crystal	space group	case	expt.	functional	remark	result
HeCa3Al2O6	I4/mmm	-	-	HSE06 hybrid DFT	-	computed VBM–CBM gap 5.32 eV
Ca$_{2}$Ti$_{2}$O$_{5}$Cl$_{2}$	I4/mmm	-	-	r2SCAN+rVV10	-	atomic volume 15.2 A^3/atom
Al$_{4}$Ge$_{2}$O$_{8}$(OH)F$_{3}$	Pc	-	-	an optimally tuned hybrid (PBE-based)	-	optimally tuned α$_{SR}$ 33.1 %; quadratic spread of the Wannier function used to tune the functional 0.80 Å²
HfCuSi$_{2}$	P4/nmm	-	-	r2SCAN+rVV10	-	compression modulus 146 GPa
Co$_{2}$Ni$_{3}$	I4/mmm	-	-	r2SCAN meta-GGA	-	formation energy from the elements -0.01 eV per atom
ScRh$_{36}$Sn$_{23}$	R3	-	-	r2SCAN meta-GGA	-	shear modulus of elasticity 48 GPa; modulus of elasticity 130 GPa
Mn$_{5}$Ga$_{2}$Si(110) slab	Cmcm	-	-	r2SCAN meta-GGA	-	γ$_{surf}$ 1.64 J/m²
bixbyite Sc$_{2}$O$_{3}$	-	-	volume 11.80 Å³/atom (diffraction)	r2SCAN meta-GGA	-	atomic volume 11.9 A^3/atom
Rb$_{2}$LiFeF$_{6}$	Fm$\bar{3}$m	-	-	r2SCAN+U	-	formation energy from the elements -2.98 eV per atom
MgCd$_{11}$Zn$_{4}$S$_{16}$	I$\bar{4}$2m	-	-	r2SCANh	-	atomic volume 23.6 A^3/atom
Mg$_{3}$In$_{2}$S$_{6}$	R3	-	-	DD-r2SCANH with spin-orbit coupling	-	E$_{g}$^dir − E$_{g}$ (DD-r2SCANH) 0.00 eV
Li4Tb3Sn4	Immm	(121) surface	-	r2SCAN meta-GGA	on (121), next to Li and Tb	r²SCAN barrier height ΔE‡ for dissociating adsorbed NH$_{3}$ 0.95 eV; E$_{TS}$ for NH$_{3}$ dissociation in r2SCAN -0.194 eV
Sc$_{4}$TiN$_{4}$	I4/m	-	-	r2SCAN+rVV10	-	atomic volume 12.2 A^3/atom
CaPd4Si2	P42/mnm	(100) surface	-	r2SCAN meta-GGA	-	γ$_{surf}$ 1.36 J/m²
Ti$_{5}$VN$_{4}$	Pmmm	-	-	r2SCAN meta-GGA	-	atomic volume 11.0 A^3/atom
β-MgMoO4	C2/m	-	-	HSE06 hybrid DFT	-	magnetic moment 0.00 μ_B/atom
Y$_{3}$Ag$_{3}$Ga$_{8}$(011) slab	Immm	-	-	DFT (PBEsol)	-	γ$_{surf}$ 1.17 J/m²
Y3Au4Zn2	Amm2	-	-	r2SCAN meta-GGA	-	magnetic moment 0.00 μ_B/atom
K$_{2}$Cu$_{2}$ThTe$_{4}$	C2/m	-	-	r2SCAN meta-GGA	-	density ρ 5.59 g/cm3; formation energy ΔE$_{cp}$ relative to the most competing phases 9 meV per atom; cohesive energy 3.75 eV per atom
Nb$_{4}$MoSn$_{2}$Si(321) slab	I4/mcm	-	-	r2SCAN meta-GGA	-	vacuum work function 4.32 eV
Pt$_{3}$Se$_{4}$	R$\bar{3}$m	-	-	r2SCAN+D4	-	magnetic moment 0.00 μ_B/atom
Ti$_{2}$NbMo$_{2}$(0001) slab	R$\bar{3}$m	-	-	r2SCAN meta-GGA	-	vacuum work function 3.68 eV
Ca$_{8}$Y$_{7}$Bi$_{8}$GaSe$_{32}$	Cm	-	-	r2SCAN meta-GGA	-	atomic volume 28.9 A^3/atom
Ga$_{4}$GeSb$_{2}$Te	I$\bar{4}$	-	-	r2SCAN meta-GGA	-	magnetic moment 0.00 μ_B/atom
Fe$_{2}$GeO$_{4}$	Fd$\bar{3}$m	start: HSE06	-	spin-polarised G0W0 from HSE06 (with r2SCAN+U's spin-orbit coupling added)	-	HSE06+G0W0 band gap with spin-orbit coupling 2.55 eV; exchange splitting of the conduction band minimum from G0W0 on top of HSE06 including spin-orbit coupling 0.00 eV; onset of unoccupied d states measured from E$_{C}$ (G0W0+SOC, HSE06 starting point) 1.33 eV
Zr3Sn4Sb2	C2	-	-	r2SCAN meta-GGA	-	magnetic moment 0.00 μ_B/atom
Dy$_{5}$Ru$_{2}$Te$_{2}$	Cmce	-	-	r2SCAN+rVV10	-	density ρ 9.18 g/cm3; formation energy ΔE$_{cp}$ relative to the most competing phases 12 meV per atom; electronic density of states at the Fermi level N(E$_{F}$) 0.39 per eV per atom
Mn$_{2}$Co$_{4}$GaGe(11$\bar{2}$0) slab	R$\bar{3}$m	-	-	PET-MAD, on structures that it relaxed and DFT didn't	on (11−20), next to Co, Ga and Mn	N$_{2}$ dissociation final-state energy E$_{FS}$ (adjacent fragments, ML potential energies and geometries) -1.54 eV
scheelite-type SrWO$_{4}$	-	-	formation enthalpy -398.3 kcal/mol (298 K)	HSE06+D3	-	formation energy from the elements -2.69 eV per atom
Ti$_{3}$TaAl$_{2}$C$_{2}$	P3m1	-	-	r2SCAN meta-GGA	-	magnetic moment 0.00 μ_B/atom
Mg$_{16}$ZrSn$_{15}$P$_{32}$	I$\bar{4}$	-	-	r2SCANh	-	formation energy from the elements -0.45 eV per atom
famatinite Cu$_{3}$SbS$_{4}$(102) slab	-	-	-	RPBE	-	γ$_{surf}$ 0.10 J/m²